{"compound": "SrLa2CSn", "space_group": "P4/mmm, No. 123", "method": "r²SCAN", "DOS near E_F (about ±0.4 eV) [states/eV per atom]": 0.303, "maximum zone-centre vibrational frequency of the computational cell [cm^-1]": 423.5}
{"compound": "CuNiP", "space_group": "F-43m, No. 216", "method": "RPA@r2SCAN", "formation energy [eV atom⁻¹]": -0.2}
{"compound": "In2Ga2AlAs5", "space_group": "I-4m2, No. 119", "system": "+0.8% biaxial strain parallel to (001)", "method": "r2SCANh+SOC", "calculated minimum direct energy gap [eV]": 1.116, "E_strain [meV atom⁻¹]": 1.034, "mean biaxial stress (tension positive) [GPa]": 0.829}
{"compound": "YNbO4", "space_group": "I41/amd", "method": "PET-MAD-S 1.6+D3(BJ) (machine-learned potential)", "elastic stiffness constant C44 [GPa]": 34.99, "Poisson's ratio (Hill)": 0.346, "longitudinal acoustic velocity (polycrystalline average) [km s⁻¹]": 6.449, "aggregate shear-wave velocity V_S [km s⁻¹]": 3.127, "Θ_D (elastic) [K]": 429.7}
{"compound": "CuAlSiSe4", "space_group": "I-4, No. 82", "method": "HSE12", "calculated minimum direct energy gap [eV]": 3.425, "direction-averaged hole mass m_h (harmonic mean) [mₑ]": 0.714, "VRH shear modulus G [GPa]": 28.82, "Young's modulus (Voigt–Reuss–Hill average) [GPa]": 70.88, "elastic stiffness constant C11 [GPa]": 67.07, "elastic stiffness constant C12 [GPa]": 26.81}
{"compound": "CsRb3AuICl2", "space_group": "Pm", "method": "PBEsol+D3(BJ)", "formation energy [eV atom⁻¹]": -1.5}
{"compound": "hcp Ni", "space_group": "P63/mmc", "system": "+4.5% shear strain between [1-100] and [11-20]", "method": "r²SCAN", "avg. NN distance r_NN [angstrom]": 2.396, "shortest Ni–neighbor distance in the first coordination shell [angstrom]": 2.396, "distance from nickel to the furthest atom in its first coordination sphere [angstrom]": 2.491}
{"compound": "Ti2Sn", "space_group": "P63/mmc, No. 194", "system": "-3% biaxial strain parallel to (0001)", "method": "LDA", "mean atomic volume [Å³ per atom]": 16, "lab value": "unstrained Ti2Sn (P63/mmc): volume = 17.81 Å³/atom (diffraction)"}
{"compound": "Hf3GaN2", "space_group": "Immm, No. 71", "method": "r²SCAN", "min. optical phonon freq. at Γ (imag. as negative) [cm^-1]": -46.89}
{"compound": "Sr3Ca3As4P2", "space_group": "P-62m, No. 189", "method": "LDA", "mean atomic volume [Å³ per atom]": 26}
{"compound": "BaMgBiF", "space_group": "P4/nmm, No. 129", "system": "+2% biaxial strain in (001), no Poisson relaxation", "method": "PET-MAD-S 1.6 (machine-learned potential)", "E_strain [meV atom⁻¹]": 5.901, "mean biaxial stress (tension positive) [GPa]": 1.682}
{"compound": "CsKS", "space_group": "P4/nmm", "method": "PBE0", "calculated minimum direct energy gap [eV]": 4.158}
{"compound": "HfPt3B", "space_group": "Pm-3m, No. 221", "method": "r²SCAN", "density [g/cc]": 16.86, "avg. NN distance r_NN [angstrom]": 2.296, "lattice parameter a [angstrom]": 4.241, "⟨d_NN⟩ (Pt site, 2-fold coordination) [angstrom]": 2.121}
{"compound": "In2Ga2S5Se", "space_group": "C2, No. 5", "system": "under uniaxial strain of -1.5% in the [100] direction", "method": "MACE-MPA-0 (machine-learned potential)", "min. optical phonon freq. at Γ (imag. as negative) [cm^-1]": 44.77}
{"compound": "YRhPt", "space_group": "Imma, No. 74", "method": "r²SCAN", "electron-phonon resistivity at 300 K [μΩ·cm]": 38}
{"compound": "Rb2SnBrI3", "space_group": "Immm, No. 71", "method": "PBEsol", "remark": "doubtful: two programs disagree under PBEsol", "ε_∞ (isotropic average)": 6.041, "long-wavelength refractive index n_∞ averaged over polarisation directions": 2.458}
{"compound": "InAl4P5", "space_group": "Imm2, No. 44", "method": "r²SCAN", "lattice parameter a [angstrom]": 3.928, "unit-cell parameter b [angstrom]": 19.66, "unit cell dimension c [angstrom]": 5.559, "density [g/cc]": 2.920, "avg. NN distance r_NN [angstrom]": 2.383, "shortest Al–neighbor distance in the first coordination shell [angstrom]": 2.362}
{"compound": "Y2ScNa3O6", "space_group": "C2/m, No. 12", "method": "r²SCAN", "remark": "without LO-TO splitting", "highest-frequency Γ mode without LO–TO splitting [cm^-1]": 514}
{"compound": "MgHgSeTe", "space_group": "R3m, No. 160", "method": "PBEsol+D3(BJ)", "formation energy [eV atom⁻¹]": -0.5}
{"compound": "TaVGa", "space_group": "Imma, No. 74", "system": "+1% biaxial strain parallel to (100)", "method": "r²SCAN", "DOS near E_F (about ±0.2 eV) [states/eV per atom]": 0.687, "E_strain [meV atom⁻¹]": 3.204, "mean biaxial stress (tension positive) [GPa]": 3.366}
{"compound": "Ag3PS4 (silver thiophosphate)", "space_group": "I-42m, No. 121", "method": "HSE06", "calculated minimum direct energy gap [eV]": 2.490, "lab value": "Ag3PS4 (Pmn21): band gap = 2.43 eV (powder, diffuse reflectance)"}
{"compound": "rutile titanium dioxide", "space_group": "P42/mnm, No. 136", "method": "PBEsol", "ε_∞ (isotropic average)": 7.885, "long-wavelength refractive index n_∞ averaged over polarisation directions": 2.808, "linear birefringence (e-ray index minus o-ray index)": 0.253, "lab value": "electronic permittivity = 7.33 (rutile, low temperature), refractive index = 2.7 (rutile, visible), size of the birefringence = 0.287 (rutile, visible)"}
{"compound": "LaCoSi", "space_group": "P4/nmm", "method": "PBEsol", "DOS near E_F (about ±0.2 eV) [states/eV per atom]": 0.516, "spin polarization ratio near the Fermi energy [%]": 37.04, "maximum local spin moment [μ_B]": 0.350}
{"compound": "CsHO", "space_group": "Cmc21, No. 36", "system": "-1.5% biaxial strain parallel to (001)", "method": "HSE06", "calculated band gap [eV]": 5.4}
{"compound": "Sr2Pd", "space_group": "Fm-3m, No. 225", "method": "PBEsol", "incompressibility [GPa]": 30}
{"compound": "MgCd2ZnSO3", "space_group": "Pm, No. 6", "method": "MACE-MPA-0 (machine-learned potential)", "incompressibility [GPa]": 84}
{"compound": "In3Al2P3As2", "space_group": "R3m, No. 160", "method": "HSE06", "calculated band gap [eV]": 1.5}
{"compound": "Ti2TaWC4", "space_group": "P2/m, No. 10", "method": "r²SCAN", "DOS near E_F (about ±0.2 eV) [states/eV per atom]": 0.330}
{"compound": "MnS2 (manganese disulfide)", "space_group": "R-3m, No. 166", "system": "+3.6% biaxial strain parallel to (0001)", "method": "r2SCAN+rVV10", "remark": "without LO-TO splitting", "highest-frequency Γ mode without LO–TO splitting [cm^-1]": 358, "lab value": "unstrained MnS2 (pyrite, Pa-3): highest zone-centre phonon = 480 cm⁻¹ (powder, Raman scattering in diamond anvil cell)"}
{"compound": "LiNaAl2S4", "space_group": "I-4, No. 82", "system": "with the lattice vectors of LiAgAl2S4", "method": "LDA", "calculated band gap [eV]": 3.5}
{"compound": "GaSe (gallium selenide)", "space_group": "Pnnm, No. 58", "method": "r2SCAN50", "calculated minimum direct energy gap [eV]": 4.522, "lab value": "GaSe (P-6m2): smallest direct gap = 2.13 eV (10 K, quoted from Cingolani 1988)"}
{"compound": "SrAl2O4 (strontium aluminate)", "space_group": "P21/m, No. 11", "method": "AM05", "formation energy [eV atom⁻¹]": -3.1, "lab value": "SrAl2O4 (P21): formation enthalpy = -2340.5 kJ/mol (298 K)"}